{"compound": "CoIr2Fe", "space_group": "Pmmn, #59", "system": "+2% isotropic strain within the (001) plane", "method": "SevenNet-0 (machine-learned potential)", "volume [Å³/atom]": 13.0}
{"compound": "Sr2GeO4", "space_group": "I4/mmm", "method": "TM", "volume [Å³/atom]": 13.1}
{"compound": "Ta2NiSe6", "space_group": "C2/m, #12", "system": "at 2 GPa", "method": "HSE06", "calculated band gap [eV]": 0.00}
{"compound": "NiCN2", "space_group": "Cmcm, #63", "method": "PBEsol", "largest spin moment on one atom [μB]": 0.995}
{"compound": "C14H12F12I2N2", "space_group": "P-1", "method": "r2SCAN+D3(BJ)", "calculated band gap [eV]": 4.26}
{"compound": "RbLi2CrO4", "space_group": "I-42m", "system": "spins ferromagnetic", "method": "HSE06", "net moment [μB/atom]": 0.12}
{"compound": "C6H12N3OP", "space_group": "R3m, #160", "method": "HSE06+D3", "lattice constant a [Å]": 9.265, "lattice constant c [Å]": 7.293, "density [g/cm³]": 1.591, "mean distance to the nearest neighbour [Å]": 1.174, "shortest distance from C to its first shell of neighbours [Å]": 1.091, "longest distance from C to its first shell of neighbours [Å]": 1.093, "observed": "a = 9.28, c = 7.301 Å (diffraction)"}
{"compound": "BaLaP2O8", "space_group": "P-3m1", "method": "MACE-MPA-0 (machine-learned potential)", "lowest optical phonon at the zone centre (negative if imaginary) [cm⁻¹]": -61.79}
{"compound": "C14H12N2O4", "space_group": "P-1", "method": "r2SCAN+D3(BJ)", "energy of formation [eV/atom]": -0.30}
{"compound": "SrAg2Te2", "space_group": "I4/mmm", "method": "r2SCAN+D3(BJ)", "energy of formation [eV/atom]": -0.79}
{"compound": "Au6PtAg", "space_group": "I4/mmm, #139", "system": "+2.25% (110) biaxial strain, out-of-plane dimension fixed", "method": "EAM (force field)", "energy relative to the unstrained cell [meV/atom]": 17.16, "mean in-plane stress, positive in tension [GPa]": 6.838}
{"compound": "Ga2CuHf6", "space_group": "P-62m, #189", "method": "PET-OMat-S (machine-learned potential)", "bulk modulus [GPa]": 117}
{"compound": "metacinnabar (HgS)", "method": "HSE06", "calculated band gap [eV]": 0.38, "observed": "HgS (F-43m): optical gap = 0.54 eV (film, absorption edge from transmission and reflection)"}
{"compound": "TiNbSe4", "space_group": "C2/m", "method": "PBEsol", "volume [Å³/atom]": 23.4}
{"compound": "FeMn3Ni3", "space_group": "R3m", "system": "-1.6% uniaxial strain along [0001]", "method": "MEAM (force field)", "energy relative to the unstrained cell [meV/atom]": 1.930, "uniaxial stress, positive in tension [GPa]": -3.297}
{"compound": "SnHgLi2SSe3", "space_group": "Cm, #8", "method": "HSE06", "mean electron mass [m_e]": 0.18}
{"compound": "Ga2SeS", "space_group": "R3m", "system": "R3m order with 33% unlike pairs", "method": "HSE06+D3", "density [g/cm³]": 4.401, "mean distance to the nearest neighbour [Å]": 2.397}
{"compound": "D019 Ir3Mo", "system": "under uniaxial strain of -1.5% in the [1-100] direction", "method": "WC", "calculated band gap [eV]": 0.00}
{"compound": "fcc NpH2", "system": "+0.8% isotropic strain within the (001) plane", "method": "HSE06", "remark": "not the ground state; doubtful: the cells may be in different spin or electronic states, so their differences needn't come from the stated change", "energy relative to the unstrained cell [meV/atom]": -4.885, "mean in-plane stress, positive in tension [GPa]": -0.673}
{"compound": "Mg2SnS4", "space_group": "I-42m", "system": "+3.6% biaxial strain in the (100) plane, other dimensions held", "method": "HSE06", "calculated band gap [eV]": 3.52, "observed": "unstrained Mg2SnS4 (orthorhombic, Pnma): band gap = 2.05 eV (approximate)"}
{"compound": "CsCr5Se8", "space_group": "C2/m", "system": "at 2 GPa", "method": "r2SCAN", "largest spin moment on one atom [μB]": 3.171}
{"compound": "Cs4RbCuSb2", "space_group": "R-3m", "system": "+2% uniaxial strain along [1-100]", "method": "HSE06", "calculated band gap [eV]": 1.15}
{"compound": "NiLiO2", "space_group": "I4_1/amd, #141", "method": "r2SCAN", "density [g/cm³]": 5.092, "mean distance to the nearest neighbour [Å]": 1.901, "lattice constant a [Å]": 3.965, "lattice constant c [Å]": 8.102, "mean distance from the Ni site to its 6 nearest neighbours [Å]": 1.949, "observed": "NiLiO2 (layered, R-3m): density = 4.8 g/cm³ (theoretical (crystallographic) density)"}
{"compound": "RhFeLa2O6", "space_group": "R-3, #148", "method": "HSEsol", "largest spin moment on one atom [μB]": 4.140, "median energy of the optical transitions [eV]": 7.131}
{"compound": "Sc5GeS4", "space_group": "I4/m, #87", "method": "r2SCAN", "lattice constant a [Å]": 8.357, "lattice constant c [Å]": 5.285, "density [g/cm³]": 3.830, "mean distance to the nearest neighbour [Å]": 2.631}
{"compound": "KNaPuCl6", "space_group": "Cm", "system": "+3% biaxial strain in the (001) plane, other dimensions held", "method": "r2SCAN", "largest spin moment on one atom [μB]": 4.331}
{"compound": "Co5Nb3Ti2", "space_group": "P4/mmm, #123", "system": "with the lattice vectors of Ti2Nb3Ru5", "method": "rVV10", "net moment [μB/atom]": 0.72}
{"compound": "Al4TiIr3", "space_group": "P2/m, #10", "method": "PBEsol", "remark": "doubtful: it relaxed to a cell whose proportions differ from the given one's by over 8%", "reflectance at 589 nm [%]": 55.98, "refractive index at 589 nm": 3.517, "extinction coefficient at 589 nm": 3.399, "refractive index at 193 nm": 2.054, "extinction coefficient at 193 nm": 1.996}
{"compound": "AgZnGaS3", "space_group": "Cm", "method": "PBEsol", "volume [Å³/atom]": 20.4}
{"compound": "Sn2Pd2Y", "space_group": "I4/mmm, #139", "method": "PBEsol", "density of states within about 0.2 eV of the Fermi level [states/eV per atom]": 0.523}
{"compound": "CoAuCuBi3", "space_group": "P-3m1", "system": "at 3 GPa", "method": "r2SCAN", "change in volume [%]": -3.104}
{"compound": "Co7W", "space_group": "Fm-3m, #225", "system": "+2% isotropic strain within the (001) plane", "method": "HSE06", "density of states within about 0.2 eV of the Fermi level [states/eV per atom]": 0.455, "spin polarisation near the Fermi level [%]": 51.25, "largest spin moment on one atom [μB]": 1.903}